DFT results

r2SCAN+U+rVV10 run on TlSrFeCl5 in C2/c finished: calculated Eg^dir = 2.95 eV, calculated Eg^SOC = 2.88 eV
HSE06 hybrid DFT run on α-VBiPbO5 finished: calculated Eg^dir = 4.06 eV, calculated Eg^SOC = 3.82 eV, calculated lowest direct energy gap with spin–orbit effects = 3.91 eV
HSE06 hybrid DFT run on orthorhombic BiYb2BaNa3Sb2 in Amm2 finished: calculated Eg^dir = 1.13 eV, calculated Eg^SOC = 0.66 eV, calculated lowest direct energy gap with spin–orbit effects = 0.79 eV
HSE06 hybrid DFT run on orthorhombic bismuth orthoniobate (BiNbO4) in Cmc21 finished: calculated Eg^dir = 3.92 eV, calculated Eg^SOC = 3.44 eV, calculated lowest direct energy gap with spin–orbit effects = 3.90 eV; vs experiment: BiNbO4 (phase not stated): band gap = 3.5 eV; BiNbO4 (P-1): optical gap = 3.36 eV (at an unstated temperature, by diffuse reflectance, on a polycrystal)
HSE06 hybrid DFT run on cubic Ru6Gd4O19 in I23 finished: calculated Eg^dir = 0.48 eV
HSE06 hybrid DFT run on monoclinic AgCe2Na3Se6 in C2/m finished: calculated Eg^dir = 1.58 eV, calculated Eg^SOC = 1.43 eV
HSE06 hybrid DFT run on monoclinic C20H15NS in P21 finished: calculated Eg^dir = 3.41 eV, calculated Eg^SOC = 3.35 eV
HSE06 hybrid DFT run on orthorhombic BaB2Se6 in Cmce finished: calculated Eg^dir = 2.71 eV, calculated Eg^SOC = 2.71 eV